Formula, Space group, Functional, Volume per atom [Å³ per atom], lab value
SnCd₃Rb₂P₄, "Cm, monoclinic", HSEsol, 26.4, -
SbAs, R3m, r²SCAN+D4, 25.9, SbAs (R-3m): volume = 25.35 Å³/atom (diffraction)